First-principles data

formula	space group	lab value	theory	remark	highest Γ-point phonon frequency [cm^-1]
Ti3Pd5	P4/mmm	-	r²SCAN	has imaginary modes; without LO-TO splitting	263
C18H6Ca3O12	R-3	-	r²SCAN+rVV10	without LO-TO splitting	3173
tetragonal BaNd2ZnS5	#140	-	r²SCAN	without LO-TO splitting	383
rhombohedral Sr3ZnNiO6	#167	-	r²SCAN+U	without LO-TO splitting	599
cubic SrPd3O4	#223	-	r²SCAN	without LO-TO splitting	535
rhombohedral AgFe(CO3)2	#148	-	r²SCAN+U	without LO-TO splitting	1391
monoclinic zirconium dioxide	-	highest zone-centre phonon 753 cm⁻¹ (monoclinic, powder, Raman spectroscopy)	r²SCAN	without LO-TO splitting	748
copper molybdate-III	-	-	r²SCAN	without LO-TO splitting	874
monoclinic RaNb2O6	#14	-	r²SCAN	without LO-TO splitting	824
YScO2(O2)	Cm	-	r²SCAN	without LO-TO splitting	921
rhombohedral silver hexafluorophosphate	#166	-	r²SCAN+rVV10	has imaginary modes; without LO-TO splitting	792
monoclinic ScSbS3	#11	-	r²SCAN+rVV10	without LO-TO splitting	331
monoclinic ordered In0.5Al0.5S	#12	-	r²SCAN+rVV10	without LO-TO splitting	538
monoclinic Er2CuB4O10	#14	-	r²SCAN	without LO-TO splitting	1123
monoclinic NaSmCoWO6	#4	-	r²SCAN+U	without LO-TO splitting	854
monoclinic Mg2VN3	#15	-	r²SCAN	has imaginary modes; without LO-TO splitting	815
orthorhombic MnFe(PO4)2	#26	-	r²SCAN+U	without LO-TO splitting	1209
Ce2O2Te	I4/mmm	-	r²SCAN+U	without LO-TO splitting	423
orthorhombic YBO2Te	#36	-	r²SCAN	without LO-TO splitting	1484
orthorhombic silver sulphide	#63	-	r²SCAN	without LO-TO splitting	287
tetragonal LaMgSn2	#121	-	r²SCAN	without LO-TO splitting	208
monoclinic Sr3Ta2O8	#15	-	r²SCAN	without LO-TO splitting	764
GaSnF4	C2/m	-	r²SCAN	has imaginary modes; without LO-TO splitting	538
tetragonal CsOsF8	#129	-	r²SCAN	without LO-TO splitting	660
tetragonal gadolinium vanadate	#141	highest zone-centre phonon 884 cm⁻¹ (Raman)	PBEsol+U	without LO-TO splitting	888
MnN2O2	P21/m	-	r²SCAN+rVV10	has imaginary modes; without LO-TO splitting	2417
cubic NaPb2IO6	#225	-	r²SCAN	has imaginary modes; without LO-TO splitting	759
rhombohedral NiCr2TiO6	#146	-	r²SCAN+U	without LO-TO splitting	687
MgInMoO4	Imma	-	r²SCAN+U	without LO-TO splitting	607
monoclinic CaCuGe2O6	#14	-	r²SCAN	without LO-TO splitting	859
ScAlTe3	Ama2	-	r²SCAN+rVV10	without LO-TO splitting	347
trigonal AlSiTe3	#162	-	r²SCAN+rVV10	without LO-TO splitting	508